Computed values

When trigonal NaPtIr2Te6 (space group P-31m) is calculated with r²SCAN+rVV10, the enthalpy of formation is -0.42 eV per atom.
When trigonal Ti4Fe7Si (space group P-3m1) is calculated with r²SCAN, the enthalpy of formation is -0.33 eV per atom.
When Sr7HgZn16O24 (space group P2/m) is calculated with HSE06, the enthalpy of formation is -1.78 eV per atom.
We ran r²SCAN on Cs3Pd2 (space group R-3) and found that its enthalpy of formation is 0.13 eV per atom.
In the lab, GaO(OH) (Pnma) shows a formation enthalpy of -705.1 kJ/mol (powder, from solubility measurements and heat-capacity entropy). We ran r²SCAN+rVV10 on GaO(OH) (space group P63mc) and found that its enthalpy of formation is -1.69 eV per atom.
We ran r²SCAN on orthorhombic Pt3Ag2 (space group Cmcm) and found that its enthalpy of formation is -0.02 eV per atom.
When RbTcO3 (space group Pm-3m) is calculated with r²SCAN+rVV10, the enthalpy of formation is -1.76 eV per atom.
When orthorhombic Zr3SnN (space group Cmcm) is calculated with r²SCAN, the enthalpy of formation is -1.14 eV per atom.
When hexagonal Sc9Tl2B16 (space group P-6m2) is calculated with r²SCAN, the enthalpy of formation is -0.80 eV per atom.
When orthorhombic BiSbSeS2 (space group Pnma) is calculated with vdW-DF-cx, the enthalpy of formation is -0.34 eV per atom.
When tetragonal Fe7Rh2Ga (space group P4/mmm) is calculated with PBEsol, the enthalpy of formation is -0.11 eV per atom.
We ran r²SCAN+rVV10 on cubic CdSc2S4 (space group Fd-3m) and found that its enthalpy of formation is -1.83 eV per atom.
We ran LDA on trigonal Zr30BeIn4CBi18 (space group P31m) and found that its enthalpy of formation is -0.51 eV per atom.
When tetragonal Ge2SiO6 (space group P42/mnm) is calculated with r²SCAN+rVV10, the enthalpy of formation is -2.24 eV per atom.
We ran r²SCAN on hexagonal Zr5Bi3O (space group P63/mcm) and found that its enthalpy of formation is -0.89 eV per atom.
We ran r²SCAN+U+rVV10 on triclinic Ni4MnRe2As4TeO26 (space group P-1) and found that its enthalpy of formation is -1.49 eV per atom.
When triclinic BeV2O6 (space group P-1) is calculated with r²SCANh, the enthalpy of formation is -2.57 eV per atom.
When monoclinic K4PtO5 (space group C2) is calculated with r²SCAN, the enthalpy of formation is -1.12 eV per atom.
When hexagonal Sr2CoTaO6 (space group P63/mmc) is calculated with r²SCAN, the enthalpy of formation is -2.84 eV per atom.
We ran r²SCANh on BeRh2O4 (space group Pnma) and found that its enthalpy of formation is -1.57 eV per atom.
We ran r²SCAN on Ba4BiAuGa6Se10S6 (space group Pm) and found that its enthalpy of formation is -1.15 eV per atom.
When tetragonal TlTi8Sn7F48 (space group P4/mmm) is calculated with r²SCAN, the enthalpy of formation is -3.14 eV per atom.
When monoclinic WNiB (space group C2/m) is calculated with r²SCAN, the enthalpy of formation is -0.39 eV per atom.
We ran r²SCAN on Zn4In (space group Cmcm) and found that its enthalpy of formation is 0.07 eV per atom.